Calculations on VMn [Pm-3m] with DFT (PBEsol) yield a volume of 11.4 Å³/atom. Experiment gives VMn (Pm-3m) a volume of 12.19 Å³/atom (diffraction). Calculations on SiGe [Pmma] (-0.5% biaxial strain in the (001) plane) with PET-OMat-S (machine-learned potential) yield a volume of 21.8 Å³/atom. With optB88-vdW, we obtain for Ge2Sn2S3Se [Pm] (at 2 GPa) a volume of 23.9 Å³/atom. With r2SCAN meta-GGA, we obtain for GeSb2S2Te2 [I-4m2] a volume of 28.2 Å³/atom. With DFT (PBE), we obtain for BaSrHf2O6 [R3m] (remark: doubtful) a volume of 14.5 Å³/atom. Calculations on HfZrS4 [P2/m] with PET-MAD-S 1.6+D3(BJ) (machine-learned potential) yield a volume of 22.5 Å³/atom. With SevenNet-l3i5 (machine-learned potential), we obtain for SnSiC2 [P63mc] (-0.75% uniaxial strain along [11-20]) a volume of 13.2 Å³/atom. With DFT (PBEsol), we obtain for IrCu [R-3m] a volume of 13.0 Å³/atom.